{"compound": "Ti3Te", "space_group": "#194", "method": "PBEsol+DMFT", "largest local d moment surviving at long times in the paramagnet [μB]": 0.322, "maximum instantaneous local moment of a d shell [μB]": 1.689, "quasiparticle mass enhancement": 1.333}
{"compound": "Pb5SnTe6", "space_group": "#12", "system": "+0.75% biaxial strain parallel to (100)", "method": "HSE06", "longest Te–X distance (X = first-shell neighbor) [Å]": 3.291}
{"compound": "Mg2CdZn3Te6", "space_group": "#156", "method": "r2SCAN0", "calculated E_gap [eV]": 3.05}
{"compound": "MoNi2Ru", "space_group": "P4/mmm", "method": "PBEsol", "DOS near E_F (about ±0.2 eV) [states/eV per atom]": 1.575, "mean Fermi velocity ⟨v_F⟩ [10⁵ m/s]": 2.567, "Voigt–Reuss–Hill shear modulus [GPa]": 114.8, "isotropic Young's modulus in the Voigt–Reuss–Hill (VRH) scheme [GPa]": 301.9, "second-order elastic constant C11 [GPa]": 437.1, "second-order elastic constant C12 [GPa]": 186.3}
{"compound": "ZnSiN2", "space_group": "#156", "method": "PET-MAD-S 1.6 (machine-learned potential)", "B_0 [GPa]": 185}
{"compound": "Sr4ZnCdBi4", "space_group": "#8", "system": "+1.2% biaxial strain parallel to (001)", "method": "HSE06", "calculated minimum direct band gap [eV]": 0.405}
{"compound": "SbNbO4", "space_group": "Cmc21", "method": "r2SCAN+SOC", "calculated E_gap [eV]": 2.49, "experiment": "SbNbO4 (Pna21): band gap 3.1 eV (powder)"}
{"compound": "CdPbO3", "space_group": "#148", "method": "LDA", "E_form [eV/atom]": -1.34}
{"compound": "Mg3Cu2In", "space_group": "P4/mmm", "method": "PBEsol", "atomic volume [Å^3/atom]": 17.5}
{"compound": "Ba3SiSe2S2O", "space_group": "#8", "method": "r2SCAN", "remark": "doubtful: two programs disagree under PBEsol", "effective mass of electrons [mₑ]": 0.86}
{"compound": "Sc6Bi2SbS3", "space_group": "#12", "system": "[010] axis strained uniaxially by +1.6%", "method": "MACE-MPA-0 (machine-learned potential)", "lowest zone-center optical phonon frequency (negative if imaginary) [cm⁻¹]": 65.83}
{"compound": "InGaAlAs3", "space_group": "Cm", "method": "PET-OMAD-S (machine-learned potential)", "θ_D^el [K]": 283.7}
{"compound": "Ca3Zn3BiSb2H3", "space_group": "#146", "method": "PET-OMat-S (machine-learned potential)", "E_form [eV/atom]": -0.48}
{"compound": "Rb2NaCaF6", "space_group": "#225", "system": "under 6 GPa pressure", "method": "LDA", "remark": "doubtful: a missing or small moment may come from starting with too little spin, or none", "DOS near E_F (about ±0.2 eV) [states/eV per atom]": 1.805}
{"compound": "InAl3P3Sb", "space_group": "#25", "method": "PET-OMAD-S (machine-learned potential)", "atomic volume [Å^3/atom]": 23.6}
{"compound": "La3Y3Hg3Mg2Al", "space_group": "#44", "method": "HSEsol", "atomic volume [Å^3/atom]": 27.2}
{"compound": "In2AlBSb4", "space_group": "#38", "method": "PBEsol", "atomic volume [Å^3/atom]": 28.6}
{"compound": "MgCdSe2", "space_group": "#1", "method": "r2SCAN", "atomic volume [Å^3/atom]": 26.8}
{"compound": "Au2CuAl", "space_group": "P4/mmm", "method": "HSEsol", "calculated E_gap [eV]": 0.00}
{"compound": "HfTa2VC3", "space_group": "#160", "method": "BEEF-vdW", "DOS near E_F (about ±0.2 eV) [states/eV per atom]": 0.656}
{"compound": "Cs3NaMoWO8", "space_group": "#156", "method": "LC-ωPBE", "polycrystalline transverse sound velocity [km s⁻¹]": 1.451, "θ_D^el [K]": 175.3}
{"compound": "PdCu4Sb", "space_group": "#216", "method": "r2SCAN", "atomic volume [Å^3/atom]": 13.8}
{"compound": "Hf2TiGeO8", "space_group": "#21", "method": "LDA", "atomic volume [Å^3/atom]": 12.2}
{"compound": "TlInPd2F6", "space_group": "#225", "method": "SCAN", "remark": "doubtful: it includes the strain energy of another functional's geometry", "E_form [eV/atom]": -1.56}
{"compound": "Ga4AlP2Bi3", "space_group": "#8", "method": "r2SCAN", "DOS near E_F (about ±0.4 eV) [states/eV per atom]": 0.041, "highest phonon frequency at q = 0 for the cell used in the calculation [cm⁻¹]": 396.5}
{"compound": "WMo2S4Te2", "space_group": "#8", "system": "[010] axis strained uniaxially by +2%", "method": "r2SCAN+D3(BJ)", "elastic strain energy [meV/atom]": 4.344, "σ (uniaxial, tension positive) [GPa]": 3.325}
{"compound": "Fe2O5", "space_group": "#12", "system": "at the lattice parameters of Ru2O5", "method": "LDA", "calculated E_gap [eV]": 0.00}
{"compound": "FeIr5", "space_group": "Cmmm", "system": "+1.2% uniaxial strain along [100]", "method": "TPSS", "DOS near E_F (about ±0.4 eV) [states/eV per atom]": 1.044, "highest spin moment of any atom [μB]": 2.659}
{"compound": "SrTiO3", "space_group": "#148", "method": "r2SCAN", "atomic volume [Å^3/atom]": 13.3, "experiment": "SrTiO3 (Pm-3m): volume 11.91 Å³/atom (diffraction)"}
{"compound": "Sn3Ge3Se4Te2", "space_group": "Cm", "method": "PBEsol", "Voigt–Reuss–Hill shear modulus [GPa]": 24.79, "isotropic Young's modulus in the Voigt–Reuss–Hill (VRH) scheme [GPa]": 61.80, "ν (Hill average)": 0.246, "polycrystalline longitudinal sound velocity [km s⁻¹]": 3.458, "polycrystalline transverse sound velocity [km s⁻¹]": 2.006, "θ_D^el [K]": 224.6}
{"compound": "CaHgBr2", "space_group": "R-3m", "method": "r2SCAN+rVV10+SOC", "E_form [eV/atom]": -1.76}
{"compound": "RuAgCu2", "space_group": "#25", "method": "PBEsol", "atomic volume [Å^3/atom]": 13.4}